Formula  Symmetry  System  Theory  Result  observed
Cs5Au2Bi  C2/m, #12  -  DFT (PBE)  average volume per atom 65.7 Å³ per atom  -
Zr2SnN  P63/mmc, #194  -  r2SCAN meta-GGA  formation enthalpy -1.22 eV per atom  -
ThAl  Cmcm, #63  -  r2SCAN meta-GGA  average volume per atom 27.0 Å³ per atom  -
ScZrGe  Pnma, #62  -  r2SCAN meta-GGA  maximum local magnetic moment 0.56 μB; saturation magnetization 0.31 T; abs((N_↑ − N_↓)/(N_↑ + N_↓)) at EF 6 %; energy advantage of parallel spin alignment over the best alternative arrangement 10 meV per magnetic atom  -
Cs2GeF6  Fm-3m, #225  -  r²SCAN+rVV10  average volume per atom 19.3 Å³ per atom  volume = 20.18 Å³/atom (diffraction)
BaAlSbO  P63mc, #186  -  HSE06 hybrid DFT  theoretical E_gap 2.12 eV  -
LaY4N5  C2/m, #12  -  r2SCAN meta-GGA  magnetization M 0.00 μB/atom  -
EuYON  P4/nmm, #129  -  r2SCAN meta-GGA  average volume per atom 15.3 Å³ per atom  -
GdScRh2  P4/mmm  -  DFT (PBE)  maximum local magnetic moment 6.89 μB; saturation magnetization 0.00 T; abs((N_↑ − N_↓)/(N_↑ + N_↓)) at EF 0.0 %; energy advantage of parallel spin alignment over the best alternative arrangement -3 meV per magnetic atom  -
MgCu2-type SrAl2  -  non-spin-polarized  DFT (PBE)  theoretical E_gap 0.00 eV  -
CsGaCl4  P-421c, #114  -  DFT (PBE)  D_calc 2.46 g/cm^3; E_hull (compound itself excluded from the hull) -102 meV atom⁻¹; crystal binding energy relative to isolated atoms 3.09 eV per atom  -
Ta8C7  Fm-3m  no spin  r2SCAN meta-GGA  average volume per atom 11.7 Å³ per atom  -